First-principles data

C16 Zr2Ni [I4/mcm] by r2SCAN+rVV10 -> bulk elastic modulus 126 GPa; vs expt.: bulk modulus = 119 GPa (CuAl2 (C16) type, extrapolated to 0 K)
rock-salt SrSe [Fm-3m] by r2SCAN+D4 -> static dielectric constant κ 10; vs expt.: static permittivity = 8.5
Fe<sub>2</sub>MnGa [No. 225] by AM05 (remark: in its own antiferromagnetic order) -> magnetization M 0.0 μB per atom
pentatitanium trisilicide [No. 193] by r2SCAN+rVV10 -> elastic constant C<sub>33</sub> 290 GPa, elastic constant C<sub>44</sub> 104 GPa, elastic constant C<sub>66</sub> 93.6 GPa; vs expt.: C33 = 268 GPa (hexagonal Ti5Si3, 298 K), C44 = 93 GPa (hexagonal Ti5Si3, 298 K), C66 = 89.3 GPa (single crystal, rectangular parallelepiped resonance)
tetragonal sodium thioantimonate by optB88-vdW -> formation energy -0.9 eV atom⁻¹
omega-tungsten diboride by DFT (r2SCAN) -> a 3.012 Å, lattice parameter c 13.952 Å; vs expt.: a = 2.985, c = 13.878 Å (W2B5 type, arc-melted, X-ray powder diffraction)
neodymium gallate [No. 62] by BLYP (remark: the highest polar mode's) -> frequency of the q = 0 transverse optical mode 520 cm⁻¹
2H-MoSe2 [P63/mmc] by BLYP (remark: it relaxed far from the starting structure) -> formation energy -0.6 eV atom⁻¹; vs expt.: formation enthalpy = -234.2 kJ/mol, or -0.8091 eV/atom (powder, 298.15 K, fluorine-combustion calorimetry)
europium titanate [No. 221] by vdW-DF2 -> shear modulus of a randomly oriented polycrystal 94.7 GPa, Young's modulus of a randomly oriented polycrystal 238 GPa, orientation-averaged Poisson's ratio 0.260, elastic constant C<sub>11</sub> 297 GPa, elastic constant C<sub>12</sub> 99.8 GPa, elastic constant C<sub>13</sub> 99.8 GPa; vs expt.: Young's modulus = 280 GPa (from the resonant ultrasound elastic moduli of Li et al.), C11 = 307.2 GPa (cubic perovskite, single crystal, 288 K, resonant ultrasound spectroscopy), C12 = 107.1 GPa (at 288 K, by resonant ultrasound spectroscopy, on a single crystal)
rock-salt samarium monotelluride, valence configuration includes 4f by hybrid DFT (HSE06) -> calculated min. direct gap 0.82 eV; vs expt.: band gap = 0.63 eV
bismuth tungstate [No. 29], r²SCAN-relaxed geometry by G0W0 from r2SCAN, plus r2SCAN's shift by spin-orbit coupling -> calculated min. direct gap 3.68 eV
monoclinic perovskite bismuth manganite [No. 15] by revPBE+D3 -> a 9.568 Å, b 5.532 Å, lattice parameter c 9.706 Å, lattice parameter β 108.56 deg; vs expt.: a = 9.541, b = 5.613, c = 9.863 Å (polycrystal, 300 K, neutron powder diffraction, on the paper's own axes)
BiSbTeSe<sub>2</sub> [No. 160] by RPBE (remark: it relaxed far from the starting structure) -> high-frequency dielectric constant ε<sub>∞</sub> 13.7; vs expt.: BiSbTeSe2 (alloy, R-3m): electronic permittivity = 35 (in the basal plane, infrared reflectance and interference fringes)
1T-zirconium diselenide [No. 164], geometry from r2SCAN plus rVV10 nonlocal correlation by CAM-B3LYP -> calculated energy gap 3.5 eV; vs expt.: band gap = 1.18 eV
sulvanite Cu3VS4 [P-43m] by r2SCAN0 -> a 5.421 Å; vs expt.: a = 5.38 Å (H2_4, diffraction)
Li<sub>2</sub>EuGeS<sub>4</sub> [No. 121] by r2SCAN+rVV10 -> formation energy -1.4 eV atom⁻¹
CuP2 [P21/c] by rev-vdW-DF2 -> V/N 16 Å³ per atom; vs expt.: volume = 16.14 Å³/atom (diffraction)
Heusler LiPd2Ge [Fm-3m] by hybrid DFT (HSE06) -> a 6.018 Å; vs expt.: a = 6.008 Å (Heusler L21, 300 K, powder XRD)
rock-salt europium selenide [No. 225] by PBE0 -> highest Γ-point phonon frequency including LO-TO splitting 176 cm⁻¹, ν<sub>LO</sub>(Γ) 176 cm⁻¹; vs expt.: zone-centre LO phonon = 189 cm⁻¹ (cubic, 2 K, IR measurement)
Ba<sub>6</sub>Al<sub>4</sub>(B<sub>6</sub>O<sub>13</sub>)(B<sub>6</sub>O<sub>14</sub>)(BO<sub>3</sub>)<sub>2</sub> [No. 2] by AM05 -> V/N 13 Å³ per atom; vs expt.: volume = 12.44 Å³/atom (290 K, diffraction)
Ca<sub>3</sub>Al<sub>2</sub>Si<sub>3</sub>O<sub>12</sub> [No. 230] by optB88-vdW -> elastic constant C<sub>33</sub> 308 GPa, elastic constant C<sub>44</sub> 98.0 GPa, elastic constant C<sub>66</sub> 98.0 GPa; vs expt.: C44 = 104.6 GPa (grossular, garnet, single crystal, 298 K, 99 mol% grossular)
uranium diarsenide [No. 129] by vdW-DF-cx -> a 3.926 Å, lattice parameter c 7.956 Å; vs expt.: a = 3.95, c = 8.12 Å (Fe2As type, x-ray diffraction)
barium manganese fluoride [No. 36] by DFT-PBEsol -> shear modulus of a randomly oriented polycrystal 21.8 GPa, Young's modulus of a randomly oriented polycrystal 57.9 GPa, orientation-averaged Poisson's ratio 0.332, elastic constant C<sub>11</sub> 136 GPa, elastic constant C<sub>12</sub> 41.4 GPa, elastic constant C<sub>13</sub> 59.9 GPa
rock-salt PbSe [Fm-3m] by AM05 -> shear modulus of a randomly oriented polycrystal 29.8 GPa, Young's modulus of a randomly oriented polycrystal 74.9 GPa, orientation-averaged Poisson's ratio 0.258, elastic constant C<sub>11</sub> 132 GPa, elastic constant C<sub>12</sub> 11.5 GPa, elastic constant C<sub>13</sub> 11.5 GPa; vs expt.: shear modulus = 25.9 GPa (clausthalite), Young's modulus = 65.2 GPa (300 K, ultrasonic pulse-echo), Poisson's ratio = 0.29 (300 K, ultrasonic pulse-echo), C11 = 123.7 GPa (rock salt, 298 K), C12 = 19.3 GPa (rock salt, 298 K)
W<sub>5</sub>B<sub>21</sub> [No. 176] by DFT (r2SCAN) -> a 8.967 Å, lattice parameter c 6.345 Å
Sc<sub>5</sub>Pb<sub>3</sub> [No. 193] by r2SCAN+rVV10, corrected for spin-orbit coupling -> formation energy -0.6 eV atom⁻¹; vs expt.: formation enthalpy = -490 kJ/mol (give or take 0.03, by direct synthesis calorimetry)
Ni3Sn-type Sc<sub>3</sub>In by rev-vdW-DF2 -> a 6.354 Å, lattice parameter c 5.173 Å; vs expt.: a = 6.421, c = 5.183 Å (diffraction)
A15 Nb<sub>3</sub>Pb by rVV10 -> a 5.413 Å; vs expt.: a = 5.27 Å (Cr3Si type)
Ca<sub>4</sub>Al<sub>6</sub>WO<sub>16</sub> [No. 217] by r2SCAN0 -> bulk elastic modulus 93 GPa; vs expt.: Ca4Al6WO16 (sodalite type): bulk modulus = 59 GPa
AuBe5-type ZrNi5 [F-43m] by PBE0 -> local spin moment on Zr 0.31 μB, local spin moment on Ni 1.04 μB
3C-silicon carbide [No. 216] by vdW-DF3-opt2 -> calculated min. direct gap 4.57 eV; vs expt.: smallest direct gap = 6.0 eV (3C, 298 K)
K<sub>3</sub>Cr<sub>2</sub>P<sub>3</sub>S<sub>12</sub> [No. 14] by DFT (LDA) (remark: it relaxed far from the starting structure) -> local spin moment on Cr 2.40 μB